| Compound | Space group | Theory | Remark | Polycrystalline P-wave velocity [km/s] | S-wave velocity of the polycrystalline material [km/s] | Debye temperature (elastic) [K] | expt. |
|---|---|---|---|---|---|---|---|
| Co3Fe | Pm-3m | MACE-MPA-0 (machine-learned potential) | - | 4.949 | 2.349 | 350.5 | - |
| fcc Cu | - | GFN1-xTB (tight binding) | - | 3.580 | 1.567 | 218.8 | longitudinal speed of sound = 4.76 km/s (polycrystal, 295 K), transverse speed of sound = 2.33 km/s (293 K, ultrasonic), Debye temperature = 343 K (fcc) |
| SiSn | P63mc | r2SCAN | - | 5.175 | 3.074 | 337.0 | - |
| BaTaO3 | Pm-3m | SevenNet-l3i5 (machine-learned potential) | - | 5.763 | 3.001 | 413.9 | - |
| ScGa3N4 | Pm-3m | PBE | - | 7.693 | 4.565 | 690.8 | - |
| MnCrAl2 | Fm-3m | MACE-MPA-0 (machine-learned potential) | - | 5.521 | 2.853 | 397.7 | - |
| Ge2Ta2O7 | Fd-3m | MACE-MPA-0 (machine-learned potential) | - | 5.984 | 3.355 | 470.3 | - |
| Hg4Te3Se | P-43m | LDA | doubtful: the k-mesh, or the interpolation on it, may be too coarse | 2.832 | 1.213 | 128.3 | - |
| In2PAs | P3m1 | PBEsol | doubtful: the k-mesh, or the interpolation on it, may be too coarse | 4.152 | 2.165 | 241.1 | - |
| Cd3ZnTe4 | P-43m | SevenNet-0 (machine-learned potential) | - | 3.003 | 1.390 | 143.1 | - |
| L10 CoNi | - | PBEsol | - | 6.490 | 3.573 | 543.8 | - |
| C | Fd-3m | rev-vdW-DF2 | - | 17.89 | 12.13 | 2208 | longitudinal speed of sound = 18.1 km/s (diamond, 298 K), transverse speed of sound = 12.3 km/s (diamond, derived from measured elastic constants), Debye temperature = 1860 K (diamond, approximate) |
| Ag2VNbO6 | Fm-3m | SevenNet-0 (machine-learned potential) | - | 6.367 | 2.954 | 431.7 | - |
| zincblende MgSe | F-43m | MACE-MPA-0+D3(BJ) (machine-learned potential) | - | 4.814 | 2.319 | 261.7 | - |
| GaP | R-3m | r2SCAN | - | 6.209 | 3.701 | 444.7 | GaP (F-43m): longitudinal speed of sound = 6.33 km/s, transverse speed of sound = 3.75 km/s, Debye temperature = 446 K (300 K) |
| half-Heusler NiMnSb | - | CHGNet 0.3.0 (machine-learned potential) | - | 4.026 | 1.822 | 236.4 | Debye temperature = 312 K (bulk value, inelastic neutron scattering) |